| Formula | Space group | Case | lab value | Functional | Remark | Result |
|---|---|---|---|---|---|---|
| trigonal TiSTe | P3m1 | - | - | PBE+D3(BJ) | - | electronic density of states near the Fermi level (within about 0.4 eV) 0.719 states/eV per atom |
| tetragonal Rb3NbO8 | I-42m | - | - | HSE06@PBE | - | calculated band gap 5.10 eV |
| TaNbN2 | P-6m2 | +1% biaxial strain in the (11-20) plane | - | DFT (PBE) | - | electronic density of states near the Fermi level (within about 0.2 eV) 0.194 states/eV per atom; ⟨v_F⟩ 4.093 10⁵ m/s; E(ε) − E(0) 4.292 meV atom⁻¹; average of the two in-plane principal stresses (tension taken as positive) 6.385 GPa |
| W2Sn2S5Te3 | P3m1 | -0.5% biaxial strain in the (0001) plane | - | r²SCAN+D3(BJ) | - | length of lattice vector a 3.356 Å; lattice parameter c 27.78 Å; density ρ 7.037 g/cm^3; mean nearest-neighbour distance 2.688 Å; shortest center-to-vertex distance in the Te coordination polyhedron 2.709 Å; maximum first-shell Te–neighbour separation r_max 3.828 Å |
| monoclinic ordered Sc0.5In0.5N | Pm | - | - | DFT (PBEsol) | - | length of lattice vector a 5.601 Å; b 3.243 Å; lattice parameter c 7.856 Å; density ρ 6.556 g/cm^3; mean nearest-neighbour distance 2.252 Å; β (conventional cell) 90.16 deg |
| trigonal Cd3Zn3S4Se2 | P3m1 | -2% isotropic strain within the (0001) plane | - | HSE06@PBE | - | calculated band gap 1.43 eV |
| monoclinic TiMoAl4 | P2/c | - | - | DFT (PBEsol) | - | calculated band gap 0.00 eV |
| GeBi2Te4 | - | 2D form | - | HSE06@PBE | - | ionization potential (IP) 5.33 eV |
| ZnMn2Te3 | P-3m1 | - | - | SevenNet-l3i5 (machine-learned potential) | doubtful: it relaxed to a cell whose proportions differ from the given one's by over 8% | ΔE_f -0.13 eV/atom |
| cubic hafnia | Fm-3m | under 9 GPa pressure | HfO2 (CaF2 type (C1), Fm-3m) at ambient pressure: a = 5.1 Å; HfO2 (fluorite, Fm-3m) at ambient pressure: density = 10.3 g/cm³ (high-temperature phase) | DFT (r2SCAN) | - | length of lattice vector a 4.983 Å; density ρ 11.30 g/cm^3; mean nearest-neighbour distance 2.158 Å; shortest distance between hafnium and a neighbouring atom 2.158 Å |
| ordered ZrS1.25Se0.75 | - | 2D form | - | DFT (PBEsol) | - | mean nearest-neighbour distance 2.574 Å; distance between the outermost atomic planes 3.286 Å; length of lattice vector a 3.675 Å; b 12.71 Å; mean distance between the zirconium site and the 6 closest atoms 2.595 Å |
| trigonal ordered Ge0.25Si0.75O2 | P3 | - | - | PBE0@PBE | - | calculated E_g^dir 7.559 eV |
| trigonal MoReS3Se | P3m1 | - | - | PBE+D3(BJ) | - | ΔE_f -0.64 eV/atom |
| tetragonal CaFCl | P4/nmm | +1.5% biaxial strain in (001), no Poisson relaxation | - | DFT-LDA | - | mean nearest-neighbour distance 2.514 Å; shortest center-to-vertex distance in the F coordination polyhedron 2.313 Å; maximum first-shell F–neighbour separation r_max 2.313 Å |
| chalcopyrite lithium thioindate | - | - | LiInS2 (Pna21): volume = 22.43 Å³/atom (diffraction) | revPBE | - | atomic volume 24.0 Å³ per atom |
| cubic Mg3Pt3As4 | P-43m | - | - | PET-OMat-S (machine-learned potential) | - | K_0 80 GPa |